[r2SCAN+rVV10] K2Pt3Se4 in Fmmm: volume = 25.3 Å³/atom
[HSE] lutetium orthoaluminate in Ia-3: volume = 11.3 Å³/atom
[r²SCAN] Sr2Pt2InH2 in C2/c, no spin: volume = 19.1 Å³/atom
[r²SCAN] KBeH3 in Immm: volume = 19.6 Å³/atom [expt.: KBeH3 (P21/c): volume = 16.82 Å³/atom (diffraction)]
[r²SCAN] EuW2Si2N in P4/mmm: volume = 15.8 Å³/atom
[r2SCAN+rVV10] Rb2AuGaCl6 in Fm-3m: volume = 25.6 Å³/atom
[HSEsol] Cs2HgPdI6 in I4/mmm: volume = 41.2 Å³/atom
[r2SCAN+U] Sr3PbMn4O12 in Im-3m: volume = 11.0 Å³/atom
[GGA-PBE] Cs2LiLuF6 in Fm-3m: volume = 17.7 Å³/atom
[r²SCAN] LiCo6SbN2 in Fm-3m: volume = 10.9 Å³/atom
[r2SCAN+D4] IrTeBr in P3m1: volume = 25.9 Å³/atom
[GGA-PBE] phosphorus(III) oxide in P21/m: volume = 21.4 Å³/atom
[r²SCAN] NaLiCr2F6 in Pc: volume = 12.3 Å³/atom
[r2SCAN+rVV10] NaZnAuS2 in Pccm: volume = 21.2 Å³/atom
[r2SCAN+rVV10] LiTaAs2 in I-42d: volume = 24.9 Å³/atom
[r²SCAN] AgNbO3 in R3, no spin: volume = 12.3 Å³/atom [expt.: AgNbO3 (Pbcm): volume = 12.15 Å³/atom (292 K, diffraction)]
[HSE] Sr3Ho2O6 in R-3c: volume = 15.8 Å³/atom
[GGA-PBE] Ti2GaN MAX phase: volume = 13.1 Å³/atom
[r²SCAN] La2MgGa2 in P4/mbm: volume = 27.2 Å³/atom
[r2SCAN+D4] chlorothiodithiazyl chloride in P1: volume = 23.5 Å³/atom
[GGA-PBE] Sm2O2Se in P-3m1: volume = 18.9 Å³/atom [expt.: volume = 18.36 Å³/atom (diffraction)]
[GGA-PBE] Y2HgF7 in P-1: volume = 15.1 Å³/atom
[r2SCAN+rVV10] Be5CP2 in I-4m2: volume = 10.5 Å³/atom
[r2SCAN+rVV10] As2OS2 in Cm: volume = 25.1 Å³/atom